Computed values

| Crystal | Space group | Case | Theory | Remark | Calculated bandgap energy [eV] | experiment |
|---|---|---|---|---|---|---|
| Nb₄HfN₅ | No. 139 | under 3 GPa pressure | rVV10 | - | 0.00 | - |
| RhPt₇ | No. 123 | - | SCAN | - | 0.00 | - |
| Lu₂Si₃N₄O₃ | No. 113 | in the La₂Si₃N₄O₃ lattice | PBE0 | - | 4.50 | - |
| Y₂C₃ (diyttrium tricarbide) | No. 220 | - | PBEsol | - | 0.00 | band gap 0 eV (Pu2C3 type, a metal, no gap) |
| MoTe2 | - | sheet, +4.5% uniaxial strain in its plane, at right angles to a shortest lattice vector, other dimensions held | HSE06@PBE | - | 1.45 | - |
| InMg₃ | No. 221 | in the Ag₃In lattice | PBEsol | - | 0.00 | unstrained InMg3 (AuCu3 type, Pm-3m): band gap 0 eV (a metal, no gap) |
| 4H-SnSe2 | P63mc | -4.5% biaxial strain in the (0001) plane | HSE06 | - | 0.63 | SnSe2 (P-3m1): band gap 1.0 eV (n-type) |
| rock-salt PbTe | Fm-3m | - | LAK | - | 1.16 | band gap 0.19 eV (rock salt, 4 K, earlier experiment) |
| HfZrO₄ (hafnium zirconate) | No. 115 | uniaxial [001] strain of -0.5% | PBEsol | - | 4.15 | - |
| Ge₄S₂SeTe | No. 6 | - | r²SCAN+rVV10 | - | 0.84 | - |
| Si₂GeO₆ | No. 21 | - | WC | - | 4.83 | - |
| WMoO₆ | No. 38 | +0.8% biaxial strain parallel to (001) | HSE06@PBE | - | 2.89 | - |
| LuAlO₃ (lutetium orthoaluminate) | No. 194 | -1% biaxial strain parallel to (101̄0) | PBEsol | - | 3.42 | - |
| GaCoCu₂ | No. 225 | - | PBE | - | 0.00 | - |
| Mg₂P₂O₇ (magnesium diphosphate) | No. 12 | in the Mg₂As₂O₇ lattice | HSE06@PBE | - | 6.76 | - |
| InCoAgPd₃ | No. 156 | - | SCAN | - | 0.00 | - |
| Bi₂AlIn | No. 115 | +1.6% biaxial strain parallel to (001) | HSE06 | - | 0.00 | - |
| Ba3TaRu2O9 | P4/mmm | - | LDA | not the ground state | 0.00 | - |
| Sn₂Si₃Ge₅ | No. 119 | under biaxial strain of +2.4% in the (001) plane, other dimensions fixed | HSE06 | - | 0.61 | - |
| RbAuSe | Cmcm | +2.4% biaxial strain in the (100) plane | r²SCAN | - | 2.09 | - |
| InGa3S4 | P3m1 | on the lattice of InGa3Se4 | PBE+D3(BJ) | - | 0.69 | - |
| As₂S₃ (diarsenic trisulfide) | - | two-dimensional (2D) nanosheet, in the As₂Se₃ lattice | PBE0@PBE | - | 1.91 | - |
| ZrSiC₂ | No. 186 | - | revPBE | - | 0.87 | - |
| InSc₂N₃ | No. 164 | - | LDA | - | 0.42 | - |
| AuK₂SbCl₆ | No. 225 | - | HSEsol | - | 0.85 | - |
| SnSiGe₂ | No. 156 | +2% biaxial strain parallel to (0001) | PW91+SOC | - | 0.00 | - |
| zinc-blende cadmium(II) selenide | No. 216 | uniaxial [001] strain of +3% | B3LYP | - | 1.49 | unstrained CdSe (sphalerite, F-43m): band gap 1.7 eV (300 K, direct) |
| alpha-lithium metaaluminate | No. 166 | uniaxial [11̄00] strain of +2.4% | SCAN | - | 6.69 | - |
| Co₃RuSi₈ | No. 166 | under 6 GPa pressure | revTPSS | - | 0.00 | - |
| Pt3PdGeSi3 | Pm | at 16 GPa | optB88-vdW | - | 0.00 | - |
| B-tantalum(V) oxide | - | +2.4% biaxial strain parallel to (001) | HSE06@PBE | - | 4.84 | unstrained Ta2O5 (phase not stated): band gap 3.9 eV |
| Al₄PSb₃ | No. 115 | - | r²SCAN | - | 1.13 | - |